Calculated properties

Crystal & Symmetry & Theory & Formation energy from the elements [eV atom⁻¹] & expt. \\
\hline
CuLi$_{2}$O$_{2}$ & C2/m, monoclinic & r2SCAN & -1.52 & CuLi2O2 (Immm): formation enthalpy -778.2 kJ/mol, or -1.613 eV/atom (powder, 298 K, oxide melt drop solution calorimetry) \\
Sr$_{2}$CmTaO$_{6}$ & Pc, monoclinic & r2SCAN & -3.31 & - \\
AuBr$_{2}$K & Pa$\bar{3}$, cubic & r2SCAN & -1.08 & - \\
AsCaFeO$_{5}$ & C2/c, monoclinic & r2SCAN & -2.08 & - \\
NiReF6 & I4/m & PBE+U & -2.35 & - \\
Ag$_{2}$BiLuS$_{4}$ & R$\bar{3}$m, rhombohedral & r2SCAN+rVV10 & -0.91 & - \\
C$_{5}$V$_{2}$W$_{3}$ & P$\bar{6}$m2, hexagonal & r2SCAN & -0.24 & - \\
Be2NH & R-3m & PBE & -0.63 & - \\
F$_{6}$HfRb$_{2}$ & R$\bar{3}$, rhombohedral & PBE0 & -3.57 & - \\
CuGaNd & Pnma, orthorhombic & PBE & -0.47 & - \\
Be$_{2}$C$_{9}$Sc$_{2}$Ta$_{6}$ & R$\bar{3}$m, rhombohedral & r2SCAN & -0.69 & - \\
CuNa$_{2}$Se$_{4}$Ta & P$\bar{4}$2m, tetragonal & HSE06 & -0.96 & - \\
CuNaS & P6$_{3}$/mmc, hexagonal & HSE06 & -0.80 & - \\
Cu2PdI4 & I4/m & HSE06+D3 & -0.22 & - \\
Hg$_{2}$STe & P3$_{2}$21, trigonal & r2SCAN+rVV10 & -0.17 & - \\
Cr$_{2}$H$_{5}$V & P6$_{3}$/mmc, hexagonal & r2SCAN & 0.01 & - \\